DFT results

At the PET-MAD, in a cluster expansion on structures that the potential relaxed and DFT didn't level, ZrSCl in Pmmn (pair: Cl S) (remark: or higher) shows a critical temperature for disordering predicted by a machine-learned interatomic potential's cluster expansion of 4000 K and a temperature of complete disorder from a cluster expansion fitted to a machine-learned potential of 4000 K. According to DFT-r2SCAN, tetragonal PtLaSi in I4_1md, tetragonal has a ρ of 9.02 g/cm³, an energy above the lowest-energy combination of other phases of -62 meV atom⁻¹, a cohesive energy (E_coh) of 6.01 eV atom⁻¹ and an electronic DOS g(EF) of 0.63 per eV per atom. At the r²SCANh level, orthorhombic ordered Ge0.5Si0.5Sb0.5P1.5 in Pnma, orthorhombic shows a cell volume per atom of 23.9 Å^3/atom. According to DFT-HSE06, ZrB2O4F2 in Amm2 has a calculated energy band gap of 5.20 eV. According to r²SCAN+rVV10, orthorhombic TiIn2OF4 in Pnma, orthorhombic has an enthalpy of formation of -2.70 eV atom⁻¹. According to r²SCAN+rVV10, triclinic MoTe4Br in P-1, triclinic (remark: without LO-TO splitting) has a maximum zone-center phonon frequency (no LO-TO splitting) of 280 1/cm. At the r²SCAN+rVV10 level, rhombohedral NaSb7Te2 in R-3m, rhombohedral shows a width of the hyperbolic energy window of 0.00 eV, a chroma C* of 3, a CIELAB L* of 95, a colour coordinate a* of -3, a b* of 0.00 and a lowest of the three principal plasma energies of 0.64 eV. At the r²SCAN+rVV10 level, monoclinic PNO4 in P2_1/c, monoclinic shows a total magnetic moment per atom of 0.00 μ_B/atom. As measured, KBF4 (Pnma) has a volume of 11.61 Å³/atom (diffraction). According to DFT-PBEsol, KBF4 in I-42m has a cell volume per atom of 15.7 Å^3/atom. At the r²SCAN+rVV10 level, rhombohedral Hg2PbBr3Cl3 in R3, rhombohedral shows a cell volume per atom of 29.3 Å^3/atom. At the r²SCAN+rVV10 level, rhombohedral SnCa3S4 in R3m, rhombohedral shows an electron density-of-states effective mass of 0.72 mₑ, an electron effective mass in the lightest direction of 0.26 mₑ, a heaviest principal electron mass of 0.29 mₑ, an interband spacing to the next-higher band at the electron band edge of 0.00 eV, a hole DOS mass of 0.05 mₑ and an effective hole mass mh* along the direction of smallest mass of 0.05 mₑ. According to Boltzmann equation in r²SCAN, LiCdScF6 in P-31c (temperature: 300) has a Tr(κL)/3 at 300 K from DFT (r2SCAN) and the Boltzmann transport equation of 2.39 W/(m·K). At the r²SCAN+rVV10 level, Rb3P4F3 in P2/m shows a calculated Kane energy at the minimum direct band gap of 2.20 eV. According to r²SCAN+rVV10, CaLaSb in I4/mmm has an enthalpy of formation of -1.07 eV atom⁻¹. According to PBEsol, at 300 K with vibrations, monoclinic Al2Ga3SiSb4 in C2, monoclinic has a PBEsol volume at 300 K including vibrational effects of 27.48 Å^3/atom. According to DFT-r2SCAN, CaIrH3 in Pm-3m has a ρ of 8.00 g/cm³, an energy above the lowest-energy combination of other phases of 85 meV atom⁻¹, a cohesive energy (E_coh) of 3.80 eV atom⁻¹ and an electronic DOS g(EF) of 0.15 per eV per atom.